Simulation summary

* epsilon-FeSi, substitutional Mn impurity at the Fe site (Mn_Fe), 25% Mn: PBEsol0 (remark: doubtful) calculated maximum gap around the Fermi energy 1.440 eV, calculated occupied-unoccupied gap 1.440 eV, net spin magnetic moment per cell 1 μB, largest single-site spin moment (m_max) 2.724 μB; vs expt.: undoped FeSi (B20 cubic chiral, P213): band gap 0.06 eV (single crystal, electrical resistivity)
* InSc2GaO6 (R3): DFT-LDA (remark: doubtful: it includes the strain energy of another functional's geometry) E_form -2.90 eV atom⁻¹
* SnSi5C6 (P3m1), B substituting for C (site 1 of 6), 1 in 18: DFT (PBE) substitution energy E_sub 1.62 eV
* Hf5NbC6 (C2/m): PET-MAD-S 1.6 (machine-learned potential) volume per atom 12.2 Å³ per atom
* ordered Ga0.75Al0.25As (Amm2), substitutional Ge impurity at the As site (Ge_As) (next to 4 Ga), 12.5% Ge: DFT (PBEsol) unit cell dimension a 4.017 Å, b-axis length 8.087 Å, lattice parameter c 11.37 Å, average distance from the impurity site to the 4 nearest atoms 2.439 Å, ΔV/V (per-atom volumes) 0.296 %
* SnO, substitutional Sb impurity at the Sn site (Sb_Sn) in a sheet, 12.5% Sb: DFT (PBEsol) (remark: doubtful) work function 2.82 eV
* Hf2ZrNb2S10 (Cm), two-dimensional structure, 1 layer: PBE+D3(BJ) work function 5.71 eV
* NiCu2, (111) film, about 13 Å thick, with Pt for the outermost Cu: DFT (PBEsol) calculated bandgap energy 0.00 eV
* Mo4S3Te5 (Pm), Br substituting for S (site 1 of 3), 1 in 6: rev-vdW-DF2 unit cell dimension a 5.864 Å, b-axis length 3.402 Å, lattice parameter c 13.89 Å, average distance from the impurity site to the 3 nearest atoms 2.628 Å, ΔV/V (per-atom volumes) 0.677 %
* Y2CoAgSb2 (R3m), (11-20) slab, 9.1 Å film: WC (remark: doubtful: it includes the strain energy of another functional's geometry) surface formation energy 1.29 J/m²
* InAlCTe (R3m), substitutional As impurity at the Te site (As_Te), 14.3% As: DFT (PBEsol) unit cell dimension a 3.838 Å, lattice parameter c 20.30 Å, average distance from the impurity site to the 3 nearest atoms 2.428 Å, ΔV/V (per-atom volumes) -2.349 %
* ordered Sc0.25Al0.75N (Pm-3m), neutral Al-site vacancy (V_Al), 32-atom cell: optB86b-vdW (remark: doubtful) net spin magnetic moment per cell 0.140 μB, largest single-site spin moment (m_max) 0.015 μB
* Li2TaNbO6 (R3): DFT (r2SCAN) Voigt–Reuss–Hill shear modulus 79.39 GPa, Hill-averaged Young's modulus 196.5 GPa, c11 222.6 GPa, c12 58.90 GPa, c13 76.38 GPa, c33 262.3 GPa
* TiNbCo4 (F-43m), Ta substituting for Nb, 1 in 4: PET-OMat-S (machine-learned potential) substitution energy E_sub -0.21 eV
* ordered Na0.25Li0.75I (Pm-3m): DFT (PBEsol) volume per atom 27.7 Å³ per atom
* CsLiTeO4 (I-4), (1 0 0) slab, 6.0 Å film: DFT (PBE) calculated bandgap energy 3.05 eV
* HgCdSTe (P3m1), (11-20) surface, 4.4 Å film: DFT (r2SCAN) surface formation energy 0.14 J/m²
* SnSiGe2O8 (C2): DFT (PBEsol) E_form -1.87 eV atom⁻¹
* Nb2SiN (Amm2): DFT (PBE) average DOS within approximately ±0.4 eV of the Fermi level 0.488 states/eV per atom
* ZrWS3Se (P3m1): TPSS average DOS within approximately ±0.4 eV of the Fermi level 0.253 states/eV per atom
* 2H-GeC, (10-10) slab, 5.6 Å film, hydrogen-capped: DFT-LDA VBM depth below vacuum 4.66 eV
* In6Se5S (Cm), two-dimensional structure, 1 layer: PBE+D3 electron band mass 0.19 m₀
* SiSn (F-43m): DFT (PBEsol) (remark: doubtful: it includes the strain energy of another functional's geometry) E_form 0.14 eV atom⁻¹
* TiSiN2O (Cc): DFT (PBEsol) relative permittivity εr (electronic contribution, averaged over directions) 4.826
* Co (Fm-3m): DFT-LDA volume per atom 10.0 Å³ per atom; vs expt.: volume 11.13 Å³/atom (diffraction)
* TiNbCN (R3m), (11-20) slab, 4.6 Å film: DFT (PBEsol) average DOS within approximately ±0.2 eV of the Fermi level 0.462 states/eV per atom
* TaNbAsP (Imm2): DFT (PBEsol) unit cell dimension a 3.346 Å, b-axis length 3.404 Å, lattice parameter c 11.44 Å
* zincblende SnC: DFT (PBE) unit cell dimension a 5.078 Å, ρ_calc 6.629 g/cm³, nearest-neighbor distance averaged over all atoms 2.199 Å, mean bond length at the Sn site for 4-fold coordination 2.199 Å
* θ-Al2O3, (1 0 0) slab, 17.4 Å film: HSE06@PBE calculated bandgap energy 6.23 eV; vs expt.: bulk Al2O3 (θ, C2/m): band gap 7.4 eV
* Sn2GeSeTe2 (P3m1), (11-20) slab, 6.5 Å film: HSEsol VBM depth below vacuum 5.09 eV
* CdSbS2Cl (Pnma), (0 0 1) slab, 6.4 Å film: hybrid DFT (HSE06) electron affinity χ 4.22 eV
* ordered Bi2S1.5Te1.5 (C2/m), two-dimensional structure, 1 layer: PBE+D3 electron affinity χ 4.96 eV